First-principles data

DFT (PBE) gives hexagonal PtGe (platinum monogermanide) [P63/mmc, No. 194] a ΔE_f of -0.43 eV/atom. When PtGe (Pnma) is measured, the formation enthalpy is -90.79 kJ/mol (direct synthesis calorimetry).

DFT (PBE) gives Pb2TiMnO6 [Fm-3m] (remark: not the ground state) a directionally averaged hole effective mass (harmonic mean) of 0.377 m₀ and a largest atomic spin magnetic moment of 2.668 μ_B.

PET-OMAD-S (machine-learned potential) gives hexagonal La8 Se1 [P-62m, No. 189] (remark: without LO-TO splitting) a highest-frequency Γ mode without LO–TO splitting of 148 cm^-1.

DFT (PBEsol) gives cubic Ag1 Ga1 H6 K2 [Fm-3m, No. 225] a near-Fermi-level density of states (DOS, window half-width ≈ 0.2 eV) of 0.101 states/eV per atom.